- MoSSe (P6_3mc): GFN1-xTB (tight binding) (remark: doubtful: it relaxed to a cell whose proportions differ from the given one's by over 8%; without LO-TO splitting) highest optical phonon frequency at Γ 365 1/cm [expt.: MoSSe (Janus 2H-type monolayer, P3m1): highest zone-centre phonon = 444 cm⁻¹ (monolayer, 10 K, Raman)]
- TiSi (Cmmm), biaxially strained by +1.6% in the (010) plane, cell otherwise fixed: PBEsol (remark: without LO-TO splitting) highest optical phonon frequency at Γ 339 1/cm
- NaCl-type NaBr, uniaxially strained by +1% along [001]: PBE (remark: without LO-TO splitting) highest optical phonon frequency at Γ 129 1/cm [expt.: NaBr (Fm-3m): highest zone-centre phonon = 135 cm⁻¹ (film, far-infrared transmission)]
- ordered Cd0.5Zn0.5O (P3m1), (0001) biaxial strain, ε = +4.5%: PBE+D4 (remark: without LO-TO splitting) highest optical phonon frequency at Γ 487 1/cm
- TiSiC2 (P6_3mc), (0001) biaxial strain, ε = -2%: PET-OMAD-S (machine-learned potential) (remark: without LO-TO splitting) highest optical phonon frequency at Γ 811 1/cm
- Ga2AlN3 (P3m1): PBEsol (remark: without LO-TO splitting) highest optical phonon frequency at Γ 746 1/cm
- BaPd2Sb2 (P4/mmm), biaxially strained by +2% in the (001) plane, cell otherwise fixed: r²SCAN (remark: without LO-TO splitting) highest optical phonon frequency at Γ 170 1/cm
- In3GaTe2Se2 (P3m1), uniaxially strained by -4.5% along [1-100]: PET-OMAD-S+D3(BJ) (machine-learned potential) (remark: without LO-TO splitting) highest optical phonon frequency at Γ 256 1/cm
- WO3 (P4/nmm), +2.25% uniaxial strain along [001], other dimensions held: PW91 (remark: without LO-TO splitting) highest optical phonon frequency at Γ 1013 1/cm
- WS2, sheet, +0.75% biaxial strain in its plane: revPBE (remark: without LO-TO splitting) highest optical phonon frequency at Γ 415 1/cm
- orthorhombic perovskite BaTiO3, uniaxially strained by -0.75% along [001]: PBEsol (remark: without LO-TO splitting) highest optical phonon frequency at Γ 512 1/cm [expt.: unstrained BaTiO3 (Amm2): highest zone-centre phonon = 532 cm⁻¹ (Raman scattering)]
- LaB6 (Pm-3m), fixed EuB6 cell: r²SCAN (remark: without LO-TO splitting) highest optical phonon frequency at Γ 1257 1/cm [expt.: unstrained LaB6 (Pm-3m): highest zone-centre phonon = 1262 cm⁻¹ (single crystal, A1g mode, highest of the Raman-active modes, Raman scattering)]
- YTe (P-6m2), (0001) biaxial strain, ε = +2.25%: MACE-MPA-0 (machine-learned potential) (remark: without LO-TO splitting) highest optical phonon frequency at Γ 131 1/cm
- ordered Mg0.25Zn0.75O (P3m1): AM05 (remark: without LO-TO splitting) highest optical phonon frequency at Γ 595 1/cm
- Sr2MnNiO6 (P4/mmm): SevenNet-l3i5 (machine-learned potential) (remark: without LO-TO splitting) highest optical phonon frequency at Γ 435 1/cm
- Pt2GeSi (Pmc21): SevenNet-0 (machine-learned potential) (remark: without LO-TO splitting) highest optical phonon frequency at Γ 366 1/cm